Calculated properties

formula & symmetry & system & method & remark & result & observed \\
\hline
Mo2SSe2Te & P3m1, no. 156 & P3m1 order with 27% unlike pairs & LDA & doubtful: it includes the strain energy of another functional's geometry & formation energy -0.65 eV/atom & - \\
cubic AlLaO3 & Pm-3m, no. 221 & +2% uniaxial strain along [110] & r²SCAN & - & energy relative to the unstrained cell 4.744 meV/atom; uniaxial stress, positive in tension 6.903 GPa & - \\
ordered InSe0.5S0.5 & P-6m2, no. 187 & - & r²SCAN+rVV10 & - & electron effective mass 0.14 m_e & - \\
NbSe2 & - & freestanding sheet, +1.5% uniaxial strain in its plane, at right angles to a shortest lattice vector, other dimensions held & PW91 & - & density of states within about 0.2 eV of the Fermi level 0.930 states/eV per atom & - \\
L11 CoPt & R-3m & spins alternating (11-20) planes & GGA-PBE & - & volume 13.6 Å³/atom & CoPt (P4/mmm): volume 13.34 Å³/atom (diffraction) \\
Ba4CaZr5O15 & Cmmm, no. 65 & +1% uniaxial strain along [001] & PET-OMat-S (machine-learned potential) & - & energy relative to the unstrained cell 1.134 meV/atom; uniaxial stress, positive in tension 2.407 GPa & - \\
β-Si3N4 & - & at 4 GPa, started as P63 & GFN1-xTB (tight binding) & - & enthalpy relative to the I-43d structure -83.63 meV/atom & - \\
GeSb2S4 & R-3m & -1% biaxial strain in the (0001) plane & r²SCAN & - & density of states within about 0.2 eV of the Fermi level 0.333 states/eV per atom & - \\
FeB-type TiSi & - & +0.8% uniaxial strain along [001] & MACE-MPA-0 (machine-learned potential) & - & volume 14.8 Å³/atom & - \\
sibirskite (CaHBO3) & - & - & GGA-PBE & - & shortest distance from Ca to its first shell of neighbours 2.344 Å; longest distance from Ca to its first shell of neighbours 2.423 Å & - \\
Nb3Mo3AgAl & Pmm2, no. 25 & - & r²SCAN & - & longest distance from Mo to its first shell of neighbours 3.170 Å & - \\
Mg2Hg2SeTe3 & Pm, no. 6 & - & GGA-PBEsol & - & formation energy -0.50 eV/atom & - \\